First-principles data

r2SCAN, averaged at 300 K gives Sn2Nb2O7 (Fd-3m) an average hole effective mass of 4.59 m₀.

r2SCAN, averaged at 300 K predicts that orthorhombic CaPbI<sub>4</sub> (#51) has an average hole effective mass of 0.90 m₀.

r2SCAN+rVV10, averaged at 300 K gives triclinic NbSe<sub>2</sub>Cl<sub>2</sub> (#2) an average hole effective mass of 2.58 m₀.

r2SCAN+rVV10, averaged at 300 K predicts that MgZn2As2 (P-3m1) has an average hole effective mass of 0.75 m₀.

r2SCAN, averaged at 300 K gives cubic Na<sub>2</sub>Sn<sub>2</sub>O<sub>3</sub> (#199) an average hole effective mass of 0.11 m₀.

r2SCAN, averaged at 300 K predicts that monoclinic BeGeO<sub>3</sub> (#12) has an average hole effective mass of 2.23 m₀.

r2SCAN+rVV10, averaged at 300 K predicts that monoclinic PbNbNBr<sub>4</sub> (#5) has an average hole effective mass of 0.49 m₀.

r2SCAN+rVV10, averaged at 300 K gives orthorhombic KCu<sub>2</sub>TaS<sub>4</sub> (#40) an average hole effective mass of 1.54 m₀.

r2SCAN, averaged at 300 K gives BaZnBe2O4 (P-62c) an average hole effective mass of 1.52 m₀.

a calculation of effective masses (r2SCAN on HSE06+D3's structure, without spin-orbit coupling) predicts that monoclinic HfSe<sub>3</sub> (#11) has an average hole effective mass of 0.53 m₀, a m*<sub>DOS</sub>,e of 1.57 m₀, a m*<sub>e</sub> along the lightest axis of 0.11 m₀, a largest principal value of the conduction-band effective mass tensor of 6.59 m₀, an energy of the next band above the CBM at the same k-point, relative to the CBM of 0.42 eV and a m*<sub>DOS</sub>,h of 1.35 m₀. Experiment gives it a hole mass of 1.17 m_e (along a, nano-ARPES).

r2SCAN, averaged at 300 K gives 3R-AgFeO<sub>2</sub> an average hole effective mass of 1.76 m₀.

r2SCAN+rVV10, averaged at 300 K predicts that rhombohedral Rb<sub>2</sub>Sn<sub>2</sub>O<sub>3</sub> (#166) has an average hole effective mass of 0.25 m₀.